First-principles data

trigonal Mo2ReS5Se (space group No. 156)
functional: LDA
remark: doubtful: it includes the strain energy of another functional's geometry
energy of formation: -0.87 eV/atom

trigonal Bi3Te2S (space group No. 164), -2.4% isotropic strain within the (0001) plane
functional: PBE+D3(BJ)
lowest optical phonon at the zone centre (negative if imaginary): 18.74 cm⁻¹

Fe3Co2Ni7 (space group P-4m2)
functional: revPBE
net moment: 1.33 μB/atom

rhombohedral HfNiSi4 (space group No. 166)
functional: PBEsol
energy of formation: -0.43 eV/atom

orthorhombic SrIn2Al2 (space group No. 44)
functional: PBEsol
volume: 24.9 Å³/atom

tetragonal IrCuAl2 (space group No. 123)
functional: PBEsol
volume: 13.2 Å³/atom

trigonal AlBSb2 (space group No. 156)
functional: PET-OMat-S+D3(BJ) (machine-learned potential)
energy of formation: 0.34 eV/atom

cubic Tl2TeCl6 (space group No. 225), +2% axial strain in the [001] direction
functional: PET-MAD-S 1.6 (machine-learned potential)
remark: without LO-TO splitting
top optical phonon: 302 cm-1

β-quartz SiO2, +1% isotropic strain within the (11-20) plane
functional: HSE06@PBE
computed smallest direct gap: 7.650 eV
experiment: unstrained SiO2 (P42/mnm): optical gap = 8.75 eV (single crystal, 290 K, optical absorption threshold)

tetragonal CuSnO2 (space group No. 99)
functional: LDA
lowest optical phonon at the zone centre (negative if imaginary): 152.3 cm⁻¹

tetragonal Gd2CuO4 (space group No. 139)
functional: WC
computed band gap: 0.00 eV
experiment: optical gap = 1.36 eV

orthorhombic B3N2P (space group No. 44), -0.8% axial strain in the [100] direction
functional: r2SCAN
remark: doubtful
hole mass (harmonic mean over directions): 0.349 m_e

trigonal MgCd2ZnTe4 (space group No. 156)
functional: PET-OMat-S+D3(BJ) (machine-learned potential)
bulk modulus: 41 GPa

monoclinic Ge3Si3N8 (space group No. 9)
functional: PBE
mean electron mass: 0.37 m_e

rhombohedral InBSb2 (space group No. 160)
functional: PET-OMat-S (machine-learned potential)
bulk modulus: 46 GPa

cubic CsW2O6 (space group No. 227)
functional: PBE
remark: doubtful: the average over energy may be far from the value at the Fermi level itself, and can even change the other way
density of states within about 0.4 eV of the Fermi level: 0.507 states/eV per atom